D022 TaGa₃
functional: vdW-DF-cx
net magnetization: 0.0 μ_B/atom

Ag2HgSnSe2S2 in C2
functional: r²SCAN
D_calc: 5.97 g/cm³
energy relative to the most stable decomposition products: 7 meV atom⁻¹
cohesive energy: 2.85 eV atom⁻¹

BeGaAlTe₄(102) in I4̄
functional: r²SCAN
E_surf: 0.4 J m-2

AgGaSnS₄ in I4̄
functional: HSE06 with spin-orbit coupling where it matters, averaged at 300 K, over all directions
HSE06 mean hole effective mass mh*: 1.98 mₑ

NbPd₂ in Immm
functional: r²SCAN
cell volume per atom: 16 A^3/atom

InZr₃N₂ in P6₃/mmc
functional: PBEsol
electrical resistivity of a square nanowire 8 nm wide at 300 K: 125.8 μΩ cm

BaTaO3 in Pm-3m
functional: r²SCANh
net magnetization: 0.1 μ_B/atom

SnGe2Si in P-4m2
functional: r²SCAN
bulk modulus B0: 67 GPa

ScAlCO in P6₃mc
functional: the Bethe-Salpeter equation for an X-ray absorption spectrum (on r²SCAN's bands)
BSE absorption cross-section at the first C K-edge peak: 1.50 Mb

CaNiGe2 in Cmcm
functional: r²SCAN
ΔEf: -0.6 eV atom⁻¹

GeSiO4 in C2221
functional: HSE06
computed smallest direct gap: 6.43 eV
computed band gap including spin-orbit coupling: 6.43 eV

InSiTe₃ in P3̄1m
functional: r²SCAN+rVV10
bulk modulus B0: 27 GPa

alpha-SrSiO₃
functional: PBE0
ΔEf: -3.1 eV atom⁻¹
lab value: formation enthalpy = -3.3868 eV/atom (298 K)

Mg₂AlSbN₄ in Pmn2₁
functional: HSE06
lattice thermal conductivity along the a axis at 300 K from the Boltzmann transport equation with HSE06: 63.37 W/m-K
κph,b (300 K, HSE06 BTE): 46.20 W/m-K
κL,c (300 K, BTE, HSE06): 59.98 W/m-K
phonon mean-free-path at a normalised accumulated thermal conductivity of 0.5 at 300 K (Peierls–Boltzmann equation, HSE06): 366.7 nm
average isotopically pure lattice thermal conductivity at 300 K (BTE, HSE06): 58.74 W/m-K
relative contribution of four-phonon processes to the scattering of heat-carrying modes at 300 K, from the Boltzmann transport equation with HSE06: 1.9 %

InAsS in Pnma
functional: LDA
net magnetization: 0.0 μ_B/atom

ZrCuSn in Pnma
functional: r²SCAN
ΔEf: -0.4 eV atom⁻¹

SrSnBr₄(401̄) in C2/m
functional: r²SCAN
E_surf: 0.1 J m-2

Tl₂HgSnTe₄ in I4̄2m
functional: r²SCAN
cell volume per atom: 34 A^3/atom
lab value: volume = 31.54 Å³/atom (175 K, diffraction)

BaSbF5 in Pbcm
functional: r²SCAN+rVV10
cell volume per atom: 17 A^3/atom
lab value: volume = 17.44 Å³/atom (diffraction)

ordered BeGe₀.₅Si₀.₅P₂ in I4̄
functional: r²SCAN with the gap of HSE06, with independent particles
film extinction coefficient at 193 nm: 3.14
film refractive index at 193 nm: 2.17

Mn₆Ni₁₆As₇ in Fm3̄m
functional: r²SCAN+DMFT at 600 K with a fixed double counting, paramagnetic, with an assumed rate for phonons
ρ(T = 600 K) calculated within DMFT: 155 μΩ cm
Seebeck coefficient S of the paramagnetic phase at T = 600 K from DMFT: 21 uV/K

ordered PbZr₀.₅Ti₀.₅O₃ in Fm3̄m
functional: r²SCAN
remark: with spin-orbit coupling
energy relative to the most stable decomposition products: 69 meV atom⁻¹

TmAgW₂O₈ in C2/m
functional: r²SCAN
modulus of rigidity: 46 GPa
Young's modulus E: 124 GPa

Ho₂Mg in I4/mmm
functional: r²SCAN+rVV10
median-to-maximum ratio of the plasma frequencies along the three principal axes: 1
solar absorptance of a flat surface: 42 %
T_vis (daylight, 10 nm thick film): 24 %
localised surface plasmon Q factor (−ε1/ε2) for 633 nm light: 0.00
optical reflectivity at a wavelength of 633 nm: 51 %
polarization contrast in reflectance at 633 nm: 4 points